DFT results

We ran r2SCAN meta-GGA on rutile NbO2 and found that its bulk modulus is 259 GPa. Measurements on NbO2 (tetragonal, I41/a) find a bulk modulus of 234.19 GPa (296 K, isothermal, Hill average from single-crystal constants, ultrasonic pulse).
When fcc Ru is calculated with BLYP, the bulk modulus is 265 GPa. When Ru (P63/mmc) is measured, the bulk modulus is 321 GPa.
When C2NbSi (space group P3m1, no. 156) (ordered P3m1 structure with 38% unlike-atom pairs) is calculated with r2SCAN meta-GGA, the density of states within about 0.4 eV of the Fermi level is 0.366 states/eV per atom.
When willemite-II Si3N4 (space group I-43d) (at 20 GPa) is calculated with GFN1-xTB (tight binding), the volume is 9.6 Å³ per atom. When Si3N4 (P63/m) at ambient pressure is measured, the volume is 10.39 Å³/atom (150 K, diffraction).
We ran DFT-LDA on ordered Ge0.5Si2.5N4 (space group Pm, no. 6) (biaxially strained by -2.4% in the (010) plane) and found that its mean in-plane stress, positive in tension is -13.39 GPa.
We ran DFT (PBEsol) on ordered In0.5Al0.5N (space group I-42d, no. 122) (biaxially strained by +1.2% in the (001) plane) and found that its lowest optical phonon at the zone centre (negative if imaginary) is 148.6 cm⁻¹.
We ran PW91 on CoGeNiSi (space group P21, no. 4) (biaxially strained by -0.5% in the (100) plane) and found that its density of states at the Fermi level is 0.482 states/eV per atom.
When the zinc tin oxide ZnSnO2 (space group P4mm, no. 99) (pressurized to 1 GPa) is calculated with r2SCAN+rVV10, the mean electron mass is 0.48 electron masses.
When YAl4N5 (space group Immm) is calculated with AM05, the mean electron mass is 0.44 electron masses.
When AsNiSe (space group P213, no. 198) (pressurized to 4 GPa) is calculated with DFT (PBE), the volume is 16.3 Å³ per atom. In experiments on AsNiSe (P213) at ambient pressure, the volume is 16.66 Å³/atom (diffraction).
We ran PET-OMat-S (machine-learned potential) on the barium strontium hafnium oxide BaSrHf2O6 (space group P4/mmm, no. 123) and found that its volume is 14.5 Å³ per atom.
We ran DFT-LDA on the iron selenide FeSe (space group Cmme, no. 67) (pressurized to 1 GPa) and found that its net moment is 0.00 μB per atom.
When AlAsPSb (space group P3m1, no. 156) is calculated with PBE+D3(BJ), the volume is 26.4 Å³ per atom.
When the vanadium niobium oxide VNbO4 (space group P-421m, no. 113) (biaxially strained by -1.6% in the (110) plane) is calculated with DFT (PBEsol), the strain normal to the (110) plane is 0.648 %.
When the chromium titanium nitride CrTiN2 (space group P4/mmm, no. 123) (cell parameters taken from CrZrN2) is calculated with PET-OMat-S (machine-learned potential), the bulk modulus is 130 GPa.
When the sodium silver oxide NaAgO4 (space group P2/m, no. 10) is calculated with DFT (PBEsol) (remark: doubtful: the average over energy may be far from the value at the Fermi level itself, and can even change the other way), the density of states within about 0.2 eV of the Fermi level is 0.682 states/eV per atom.